Compound, Space group, System, Method, Remark, Result, observed
tetragonal SrFe2ZrO6, P4/mmm, at 3 GPa, DFT-r2SCAN, -, density of electronic states g(E) within roughly 0.2 eV on either side of the Fermi level 0.344 states/eV per atom; spin polarization near the Fermi level -48.53 %; largest atomic spin magnetic moment 2.370 Bohr magnetons, -
trigonal AlNiCu, P3m1, -, DFT-PBEsol, -, heat of formation -0.15 eV per atom, -
rhombohedral Li2CdZnP2, R3m, -1% biaxial strain in the (0001) plane, DFT-PBEsol, -, strain component in the direction normal to (0001) 0.480 %, -
L10 NiCu, -, +1% uniaxial strain along [110], DFT (LDA), -, average transverse strain -0.404 %, -
Ba2AuInCl8, P4mm, at 2 GPa, PBE+D3(BJ), doubtful, density of electronic states g(E) within roughly 0.4 eV on either side of the Fermi level 0.188 states/eV per atom, -
monoclinic Zr3TiGaAl3, Pm, -, DFT-PBE, -, D(EF) 0.755 states/eV per atom, -
rhombohedral GaFe3O6, R3, -, PET-OMat-S (machine-learned potential), -, isotropic shear modulus μ (Hill approximation) 83.44 GPa; E_Hill 217.9 GPa; c11 321.2 GPa; c12 147.9 GPa; c13 117.9 GPa; c33 279.4 GPa, -
trigonal Pb3HfZrTiO9, P3m1, -, revPBE, doubtful, mh* (harmonic average over directions) 0.736 m₀, -
ferrite (elemental iron), -, -, DFT-PBE, -, volume 11.4 Å^3/atom, volume = 11.84 Å³/atom (diffraction)
demicheleite-(Br) (bismuth thiobromide), Pnma, -1.2% uniaxial strain along [001], PBE+D4, -, computed band-gap energy 1.82 eV, "unstrained BiSBr (SbSI type, Pnma): band gap = 1.88 eV"
orthorhombic Ga3PAsSb, Imm2, -, WC, doubtful: the gap is so narrow that the bands may be inverted, electron effective mass 0.02 m₀, -
orthorhombic KYTi2O6, Amm2, -, DFT-PBEsol, -, volume 11.6 Å^3/atom, -
rhombohedral Cu2Bi2AsNCl2, R3m, at 1.5 GPa, rVV10, -, density of electronic states g(E) within roughly 0.2 eV on either side of the Fermi level 0.538 states/eV per atom, -
tetragonal YSc2InN4, P4mm, -, DFT-PBE, -, compression modulus 167 GPa, -
monoclinic VCo2PdSi2, P2_1/m, -, SevenNet-l3i5 (machine-learned potential), without LO-TO splitting, maximum zone-center phonon frequency (no LO-TO splitting) 397 1/cm, -
LaBiS3, P3m1, -, PET-OMat-S (machine-learned potential), without LO-TO splitting, maximum zone-center phonon frequency (no LO-TO splitting) 246 1/cm, -